Computed values

According to PBEsol, ScGaO3 in C2/m has a ΔHf of -2.7 eV per atom.
According to BLYP, rock-salt tin monosulfide has a volume of 27 Å3/atom. In the lab, it shows a volume of 24.39 Å³/atom (diffraction).
According to PBEsol, SnC in R3m has a mean density of states in a window of roughly ±0.2 eV centred on EF of 0.087 states/eV per atom.
According to rVV10, Sc2Ge2Se2S3 in P3m1 (-1% biaxial strain in the (0001) plane) has a volume of 22 Å3/atom.
At the PBE level, Pb2TiSiO6 in P4/mmm (under 5 GPa pressure) shows a ΔV/V0 of -2.530 %.
According to PBEsol, InGa2As2Sb in Imm2 has a unit cell dimension a of 4.189 Å, a b-axis length of 12.67 Å, a lattice constant c of 5.952 Å, a D_calc of 5.530 g/cc and a nearest-neighbor distance averaged over all atoms of 2.518 Å.
At the PET-OMAD-S (machine-learned potential) level, Sc4YN5 in I4/mmm shows a shear modulus (VRH average) of 152.7 GPa, a VRH Young's modulus of 361.8 GPa, a second-order elastic constant C11 of 398.3 GPa, a second-order elastic constant C12 of 89.65 GPa, a second-order elastic constant C13 of 85.15 GPa and a second-order elastic constant C33 of 404.3 GPa.
At the PBE+D4 level, strontium nitride fluoride (Sr2NF) in R-3m shows a calculated bandgap energy of 1.5 eV.
According to PET-OMat-S (machine-learned potential), B3 hafnium nitride has a total-energy difference E − E_P63/mmc of 239.9 meV atom⁻¹.
At the PW91 level, tetragonal perovskite SRO in I4/mcm (ε_biax = -0.8% in the (001) plane) shows a net magnetization of 0.4 Bohr magnetons per atom. Experiment gives unstrained SrRuO3 (orthorhombic perovskite, Pnma) a saturation moment per atom of 0.28 μB.
According to LDA, Ge2SbGaTe5 in P3m1 (+1.6% biaxial strain in the (0001) plane) has a volume of 27 Å3/atom.
According to r2SCAN, a two-dimensional crystal of Nb2CO2 (+1% in-plane biaxial strain) has a work function Φ of 5.7 eV.
At the BLYP level, Zr2As3PS12 in Pm shows a calculated smallest direct gap of 0.866 eV.
At the r2SCAN level, L12 lanthanum tristannide (ε = +2.25% along [001], all other strain components zero) shows a lowest zone-center optical phonon frequency (negative if imaginary) of 29.33 cm^-1.
According to HSE06@PBE, tetragonal tungsten trioxide in P4/nmm (ε_biax = -0.8% in the (001) plane) has a calculated bandgap energy of 2.2 eV. When unstrained WO3 (P21/c) is measured, the band gap is 2.6 eV (bulk).
According to SCAN, rock-salt indium nitride in Fm-3m ([001] axis strained uniaxially by +1.5%) has a strain energy of 1.579 meV atom⁻¹ and a uniaxial stress (tension positive) of 2.880 GPa.
At the MACE-MPA-0+D3(BJ) (machine-learned potential) level, AgLiTa2O6 in Cmmm shows a bulk modulus B0 of 166 GPa.
At the HSE06 level, ordered Al0.5In0.5GaO3 in P-3m1 (ε_biax = +0.5% in the (0001) plane) shows a calculated smallest direct gap of 3.898 eV.
According to r2SCAN, Ga3P2Sb in P3m1 (-3% (0001) biaxial strain, out-of-plane dimension fixed) has a calculated smallest direct gap of 0.290 eV. In experiments on Ga3P2Sb (alloy, F-43m), the band gap is 1.7 eV (film, spectroscopic ellipsometry).
According to PET-OMat-S (machine-learned potential), LaOs3Si2 in P6/mmm ([11-20] axis strained uniaxially by +2%) has a strain energy of 3.558 meV atom⁻¹ and a uniaxial stress (tension positive) of 3.357 GPa.
At the RPBE level, ordered Cd0.5Zn0.5S in P-4m2 (ε_biax = -0.5% in the (110) plane) shows a volume of 24 Å3/atom.
According to PBEsol, Co7NiSi8 in R3 (ε_biax = -0.75% in the (0001) plane) has a mean density of states in a window of roughly ±0.4 eV centred on EF of 0.297 states/eV per atom, a strain energy of 1.720 meV atom⁻¹ and a direction-averaged in-plane stress σip (positive for tension) of -3.439 GPa.
At the PBEsol+D3(BJ) level, CdI2 in P42/nmc shows a volume of 37 Å3/atom. In experiments on CdI2 (P3m1), the volume is 35.47 Å³/atom (diffraction).
According to SevenNet-0 (machine-learned potential), GaLuO3 in R-3 has a shear modulus (VRH average) of 63.10 GPa, a VRH Young's modulus of 169.2 GPa, a second-order elastic constant C11 of 286.9 GPa, a second-order elastic constant C12 of 155.1 GPa, a second-order elastic constant C13 of 116.2 GPa and a second-order elastic constant C33 of 253.8 GPa.
According to r2SCAN, tantalum (Ta) in Im-3m has a density of states at the Fermi level of 1.211 states/eV per atom and a Fermi-surface average of vF of 6.373 10⁵ m/s.
At the r2SCAN level, Y3Si6N11 in P4bm (under 4.5 GPa pressure) shows a directionally averaged hole effective mass (harmonic mean) of 1.509 m_0.
According to optB88-vdW, ZrMoS4 in P2/m has a calculated bandgap energy of 0.0 eV.
At the LDA level, IrFe in R-3m shows a calculated bandgap energy of 0.0 eV.
At the PBEsol level, Au2PbSnO4 in P-3m1 (under 10 GPa pressure) shows a calculated bandgap energy of 0.0 eV.
According to PBEsol, Mn2ZnS3 in Immm ([001] axis strained uniaxially by +4.5%) (remark: not the ground state) has a net magnetization of 1.5 Bohr magnetons per atom.
According to r2SCAN+D3(BJ), NbMoS4 in P-3m1 (+0.8% biaxial strain in the (0001) plane) has a unit cell dimension a of 3.276 Å, a lattice constant c of 24.36 Å, a D_calc of 4.652 g/cc, a nearest-neighbor distance averaged over all atoms of 2.441 Å, a shortest S–neighbor distance in the first coordination shell of 2.425 Å and a maximum first-shell S–neighbour separation r_max of 2.459 Å.
According to PBEsol, cadmium tin phosphide (CdSnP2) in R3m has a calculated bandgap energy of 0.0 eV. When CdSnP2 (chalcopyrite, I-42d) is measured, the band gap is 1.16 eV (300 K, direct, undoped).